First-principles data

At the GGA-PBEsol level, monoclinic Ti2IrPtSi4 in Pm, No. 6 shows a ⟨d⟩ from the Pt site to its 7 NNs of 2.602 Å.

At the r²SCAN level, trigonal MnCrP2 in P-3m1, No. 164 (on the lattice of MnVP2) shows a N(E) within ~0.2 eV of E_F of 0.658 states/eV per atom, an average v_F of 2.348 10⁵ m/s, a DOS spin polarization near E_F of -21.80 % and a max. atomic spin moment m_s of 2.562 μB.

At the WC level, Au2PbPSb in Amm2 shows a N(E) within ~0.2 eV of E_F of 0.375 states/eV per atom.

According to GGA-PBEsol, monoclinic ordered SnS0.5Se0.5 in P21/c, No. 14 has a ΔE vs. Pmn21 order of -0.276 meV atom⁻¹.

According to vdW-DF2, trigonal GaAl2N3 in P-3m1, No. 164 has an atomic volume of 9.5 Å^3/atom.

At the GGA-PBE level, BaAl2ZrO6 in I-42m shows a density ρ of 5.667 g/cm^3, an average nearest-neighbor distance of 2.038 Å, a lattice constant a of 5.386 Å, a lattice parameter c of 7.647 Å and a ⟨d⟩ from the Ba site to its 20 NNs of 2.963 Å.

At the PET-MAD-S 1.6 (machine-learned potential) level, hexagonal Nb2CO in P-6m2, No. 187 (at 15 GPa) shows an atomic volume of 10.7 Å^3/atom.

At the PET-MAD-S 1.6 (machine-learned potential) level, orthorhombic Ag3Cu3Sn2 in Pmm2, No. 25 (-1% biaxial strain in the (100) plane) shows an atomic volume of 16.4 Å^3/atom.

According to PBE0, orthorhombic ZrSi2O6 in C222, No. 21 (on the lattice of GeSi2O6) has a calculated band-gap energy of 6.83 eV.

According to PET-OMat-S (machine-learned potential), cubic Hf3Sn in Fm-3m, No. 225 has a formation enthalpy of -0.02 eV atom⁻¹.

At the GGA-PBEsol level, trigonal potassium germanium fluoride (remark: without LO-TO splitting) shows a top zone-centre optical mode of 582 cm-1. Experimentally, it has a highest zone-centre phonon of 630 cm⁻¹ (powder, Raman).

At the rev-vdW-DF2 level, Re2STe3 in P-3m1 shows a formation enthalpy of 0.10 eV atom⁻¹.

At the GGA-PBEsol level, monoclinic In4AlGaAs2Sb4 in Cm, No. 8 (-1% biaxial strain in the (010) plane) shows an atomic volume of 30.0 Å^3/atom.

At the optB88-vdW level, hexagonal caesium magnesium chloride (-3% biaxial strain in the (0001) plane) shows a calculated smallest direct gap of 5.504 eV. Experimentally, unstrained CsMgCl3 (P63/mmc) has a band gap of 8.5 eV.

According to GGA-PBEsol, trigonal Hf2VN3 in P-3m1, No. 164 (+2.4% biaxial strain in the (11-20) plane, other dimensions held) has a N(E) within ~0.4 eV of E_F of 0.501 states/eV per atom, an E(ε) − E(0) of 21.61 meV atom⁻¹ and a half-trace of the in-plane stress tensor (compression negative) of 13.32 GPa.

At the GGA-PBE level, orthorhombic TiV3O8 in Pmm2, No. 25 (remark: doubtful: the cells may differ in a second way, such as a distortion that only some of them made, so their differences needn't come from the stated change) shows a N(E) within ~0.4 eV of E_F of 0.420 states/eV per atom, a DOS spin polarization near E_F of 85.92 % and a ΔE vs. Immm order of -7.233 meV atom⁻¹.